Computed values

Calculations on a neutral Hf-on-Zr antisite defect (Hf_Zr) (site 1 of 3) in HfZr3C3N (space group R3m) (32-atom cell) with PBEsol yield an electronic density of states near the Fermi level (within about 0.4 eV) of 0.182 states/eV per atom.
Calculations on a vanadium dopant on a Ta site in TaWO4 (space group P-6m2) (1 in 4) with optB88-vdW yield an electronic density of states near the Fermi level (within about 0.4 eV) of 0.210 states/eV per atom, a degree of spin polarisation around E_F of -24.85 %, a total spin moment per cell of 2.417 μ_B and a maximum spin magnetic moment on a single atom of 1.373 μ_B.
With rev-vdW-DF2, we obtain for a sheet of 1T-TiSe2 (space group P-3m1) (1 layer) (remark: doubtful) a work function Φ of 5.48 eV.
With PBE, we obtain for ordered Mg0.5Zn0.5F2 (space group Cmmm) a static ε_r of 6.6.
Calculations on AlAs with GFN1-xTB (tight binding) yield a cell volume per atom of 21.7 Å3/atom. When it is measured, the volume is 22.67 Å³/atom (diffraction).
With PBEsol, we obtain for TiGeN2O (space group Cc) a heat of formation of -1.19 eV atom⁻¹.
With PBE+D3(BJ), we obtain for a sheet of Mo2SSe3 (space group Cm) (1 layer) an electron effective mass m* of 0.62 mₑ.
Calculations on a Sb dopant on a vanadium site (Sb_V) in WVS3Se (space group P3m1) (1 in 4) with LDA yield an electronic density of states near the Fermi level (within about 0.4 eV) of 0.365 states/eV per atom.